DFT results

- AlBNP (P-6m2), +1.5% shear strain between [1-100] and [11-20]: PBE+D3(BJ) softest optical mode frequency at q = 0 (negative if unstable) 51.50 cm^-1
- SnS2 (Fd-3m): HSE06@PBE computed bandgap 2.0 eV [lab value: SnS2 (P-3m1): band gap 2.17 eV]
- Ta2NbN3 (#189), under uniaxial strain of +1% in the [0001] direction: DFT-PBEsol average Poisson strain -0.213 %
- WTe2, 2D form, biaxially strained in plane by +0.8%: SevenNet-0 (machine-learned potential) energy difference ΔE with respect to the unstrained lattice 0.914 meV/atom, mean normal membrane stress (tension positive) 0.477 N/m
- Pb5SnS4Se2 (#12), under uniaxial strain of +3% in the [010] direction: DFT-PBE maximum first-shell bond length around lead 3.088 Å, average Poisson strain -0.899 %
- Fe4CoPt5 (#123), under uniaxial strain of -2.25% in the [100] direction: EAM (force field) energy difference ΔE with respect to the unstrained lattice 3.459 meV/atom, σ_uniaxial (tensile > 0) -3.913 GPa
- Na2ZnV3O8 (#166): PBE+U magnetic moment 0.2 μB per atom
- CoV2 (#225): DFT-PBE ΔHf 0.3 eV per atom
- Cd7S5Se2 (#160): DFT-PBEsol hole conductivity effective mass (directional harmonic mean) 0.280 m₀
- In2NBr (#160), P = 4 GPa: MACE-MPA-0 (machine-learned potential) atomic volume 23 Å³/atom
- HfSSe (#156), (0001)-plane biaxial strain: +0.5%: PBE+D3(BJ) lattice strain perpendicular to the (0001) planes -0.198 %
- Ag2In (#25), (100)-plane biaxial strain: -1.2%: DFT-PBE cell parameter a 3.171 Å, b-axis lattice constant 4.752 Å, c 15.92 Å, calculated density 9.153 g/cm3, nearest-neighbor distance averaged over all atoms 2.936 Å, shortest In–neighbor distance in the first coordination shell 2.902 Å
- YInN2 (P4/mmm): DFT-PBE (remark: doubtful: it includes the strain energy of another functional's geometry) ΔHf -0.7 eV per atom
- Tl12NFBr8 (#83): HSE06@PBE computed Eg (direct) 1.685 eV
- WTiO4 (#12), (001)-plane biaxial strain: -0.5%: DFT-PBE mean density of states in a window of roughly ±0.4 eV centred on EF 0.180 states/eV per atom, energy difference ΔE with respect to the unstrained lattice 0.935 meV/atom, average of the two in-plane principal stresses (tension taken as positive) -2.085 GPa
- Co4Pd (Cmcm), -3% uniaxial strain along [100]: DFT-PBE mean density of states in a window of roughly ±0.2 eV centred on EF 0.830 states/eV per atom, DOS spin polarization near EF -62.79 %, max. atomic spin moment ms 1.869 Bohr magnetons, energy difference ΔE with respect to the unstrained lattice 6.865 meV/atom, σ_uniaxial (tensile > 0) -6.708 GPa
- VWS2Se2, sheet: DFT-PBEsol (remark: doubtful) vacuum work function 5.8 eV
- CdZnGeO4 (#74), (010) plane strained biaxially by +1.5%, remaining dimensions unchanged: DFT-PBEsol nearest-neighbor distance averaged over all atoms 1.982 Å, shortest O–neighbor distance in the first coordination shell 1.891 Å, maximum first-shell bond length around oxygen 2.246 Å
- WVS4 (#187): DFT (r2SCAN) magnetic moment 0.2 μB per atom
- CdHgSeTe (#156), under uniaxial strain of -1.5% in the [0001] direction: PET-OMAD-S (machine-learned potential) softest optical mode frequency at q = 0 (negative if unstable) 18.01 cm^-1
- ZrNiAl (#189): DFT-PBEsol (remark: doubtful: it includes the strain energy of another functional's geometry) ΔHf -0.7 eV per atom
- TiTaN2 (P4/mmm): DFT-PBE calculated density 10.43 g/cm3, nearest-neighbor distance averaged over all atoms 2.162 Å, cell parameter a 3.075 Å, c 4.324 Å, min. NN distance for Ti 2.162 Å
- InAlS3 (#161), (0001)-plane biaxial strain: -2%: DFT-PBEsol CBM effective mass 0.15 m₀
- Ba4Zr3SnO12 (P4/mmm), +2% biaxial strain in the (001) plane: vdW-DF-cx hole conductivity effective mass (directional harmonic mean) 1.187 m₀
- Li3NbS4 (#215), (001)-plane biaxial strain: +1.5%: optB88-vdW (remark: doubtful) hole conductivity effective mass (directional harmonic mean) 2.045 m₀
- CdZnSe2 (#115): mBJ computed Eg (direct) 2.381 eV [lab value: CdZnSe2 (alloy, F-43m): band gap 2.1 eV (experimental value quoted from Adachi's 2009 compilation)]
- Zr6PtGa2 (#189): SevenNet-0 (machine-learned potential) GH 7.97 GPa, Young's modulus E in the Hill approximation 23.30 GPa, elastic stiffness constant C11 122.2 GPa, elastic stiffness constant C12 103.2 GPa, elastic stiffness constant C13 89.26 GPa, elastic stiffness constant C33 110.6 GPa
- InPS4 (I-4), +3% uniaxial strain along [100]: MACE-MPA-0 (machine-learned potential) atomic volume 26 Å³/atom [lab value: unstrained InPS4 (I-4): volume 23.87 Å³/atom (diffraction)]
- SnI2, sheet: DFT-PBE electron affinity (EA) 4.0 eV
- NbWMoSi6 (#42), (001)-plane biaxial strain: -1.2%: DFT-PBEsol mean density of states in a window of roughly ±0.2 eV centred on EF 0.276 states/eV per atom, energy difference ΔE with respect to the unstrained lattice 7.225 meV/atom, average of the two in-plane principal stresses (tension taken as positive) -7.087 GPa
- Pb3NiNb2O9 (#8): PBE+U ΔHf -2.2 eV per atom
- In5GaTe4Se2, 2D form, biaxially strained in plane by +1%: DFT-PBEsol electron affinity (EA) 4.1 eV